| formula | space group | system | expt. | method | result |
|---|---|---|---|---|---|
| SrGeTe2 | R-3m | on the lattice of CaGeTe2 | - | SCAN0 | theoretical minimum direct band gap 2.902 eV |
| AlInCdO₄ | Imma | - | - | r²SCAN+D3(BJ)-ATM | theoretical minimum direct band gap 2.077 eV |
| SnZnNa₂Te₄ | I4̄ | - | - | DFT-HSE06 | theoretical minimum direct band gap 2.017 eV; directionally averaged hole effective mass (harmonic mean) 0.449 m₀ |
| MgCu2SiS2Se2 | Fmm2 | - | - | B3PW91 | theoretical minimum direct band gap 2.748 eV |
| Ga₅N₂P₃ | Imm2 | - | - | DFT-HSE06 | theoretical minimum direct band gap 0.909 eV |
| rock-salt BaO | Fm-3m | at 2 GPa | BaO (NaCl type, Fm-3m) at ambient pressure: smallest direct gap = 3.98 eV (single crystal, 2 K, direct gap at X point) | DFT-HSE06 | theoretical minimum direct band gap 3.192 eV |
| ordered BaSe₀.₈Te₀.₂ | I4/m | - | - | r²SCAN0 | theoretical minimum direct band gap 3.679 eV |
| zincblende cadmium(II) sulfide | - | ε_biax = +0.5% in the (110) plane | unstrained CdS (sphalerite, F-43m): band gap = 2.42 eV (298 K) | DD-PBE0 | theoretical minimum direct band gap 2.062 eV |
| Cd2OSe | Pnma | - | - | DFT-HSE06 | theoretical minimum direct band gap 0.406 eV |
| Zn₅MgS₆ | P3m1 | - | - | DFT-HSE06 | theoretical minimum direct band gap 3.449 eV |
| MgAgAs-type PtTiGe | - | - | - | AM05 | theoretical minimum direct band gap 1.764 eV |
| Sr₄PBiO | I4mm | - | - | DFT-HSE06 | theoretical minimum direct band gap 1.701 eV; arithmetic mean of the Voigt and Reuss shear moduli 29.40 GPa; isotropic Young's modulus in the Voigt–Reuss–Hill (VRH) scheme 71.96 GPa; elastic tensor component C11 86.80 GPa; elastic tensor component C12 26.98 GPa; elastic tensor component C13 21.44 GPa |
| ZnPbRb₂F₆ | Fm3̄m | at a pressure of 5 GPa | - | DFT-r2SCAN | theoretical minimum direct band gap 5.257 eV |
| NaCsPH | P3m1 | at a pressure of 2 GPa | - | r²SCAN+D4 | theoretical minimum direct band gap 1.986 eV |
| zincblende cadmium(II) telluride | F4̄3m | +1.6% strain applied along the [110] axis | unstrained CdTe (F-43m): band gap = 1.45 eV (298 K) | PBEsol+D3 | theoretical minimum direct band gap 0.761 eV |
| PbCdSnSe3 | P3m1 | - | - | DFT-HSE06 | theoretical minimum direct band gap 0.678 eV; directionally averaged hole effective mass (harmonic mean) 0.377 m₀; arithmetic mean of the Voigt and Reuss shear moduli 20.63 GPa; isotropic Young's modulus in the Voigt–Reuss–Hill (VRH) scheme 55.13 GPa; elastic tensor component C11 84.56 GPa; elastic tensor component C12 44.43 GPa |
| Mg₃ZnS₃Se | R3m | - | - | DFT (LDA) | theoretical minimum direct band gap 2.172 eV |
| MgRbSbI₆ | P312 | at a pressure of 8 GPa | - | DFT-HSE06 | theoretical minimum direct band gap 2.705 eV |
| antifluorite lithia | - | +2.4% strain along [110], no Poisson relaxation | - | DFT-HSE06 | theoretical minimum direct band gap 6.887 eV |
| CuKS | Cmcm | - | - | DFT-HSE06 | theoretical minimum direct band gap 3.130 eV; directionally averaged hole effective mass (harmonic mean) 1.505 m₀ |
| titania (anatase) | - | - | smallest direct gap = 3.98 eV (anatase, experiment quoted from earlier work) | HSEsol | theoretical minimum direct band gap 3.818 eV |
| Ba2SSe | R-3m | -2.4% uniaxial strain along [0001], other dimensions held | - | TPSS | theoretical minimum direct band gap 2.267 eV |
| SnHgAg₂S₄ | I4̄2m | +1% strain applied along the [001] axis | unstrained SnHgAg2S4 (wurtzite-stannite, Pmn21): band gap = 1.32 eV | DFT-HSE06 | theoretical minimum direct band gap 1.021 eV; strain energy per atom 0.238 meV atom⁻¹; stress along the uniaxial loading direction (positive for tension) 0.309 GPa |
| AgScSSe | R3m | - | - | vdW-DF-cx | theoretical minimum direct band gap 1.724 eV |